According to r2SCAN, PrAlO3 in R-3c has a volume of 10.8 Å³ per atom. Experiment gives it a volume of 10.78 Å³/atom (diffraction). According to r2SCAN, orthorhombic SrNb<sub>2</sub>O<sub>4</sub> in #57 has a volume of 13.4 Å³ per atom. At the r2SCAN level, BaZnTe2O7 in Ama2, orthorhombic shows a volume of 14.3 Å³ per atom. In experiments on BaZnTe2O7 (Ama2), the volume is 14.12 Å³/atom (296 K, diffraction). According to r2SCAN+rVV10, HfS2 in R-3m has a volume of 22.6 Å³ per atom. According to r2SCAN+rVV10, antiperovskite Ba<sub>3</sub>SnO has a volume of 32.1 Å³ per atom. As measured, it has a volume of 32.34 Å³/atom (diffraction). At the r2SCAN+rVV10 level, hexagonal CsYbSe<sub>2</sub> in #194 shows a volume of 31.4 Å³ per atom. Experiment gives it a volume of 30.84 Å³/atom (153 K, diffraction). At the r2SCAN level, orthorhombic Y<sub>4</sub>CrOS<sub>6</sub> in #31 shows a volume of 19.4 Å³ per atom. According to r2SCAN, monoclinic Pt<sub>5</sub>P<sub>2</sub> in #15 has a volume of 15.5 Å³ per atom.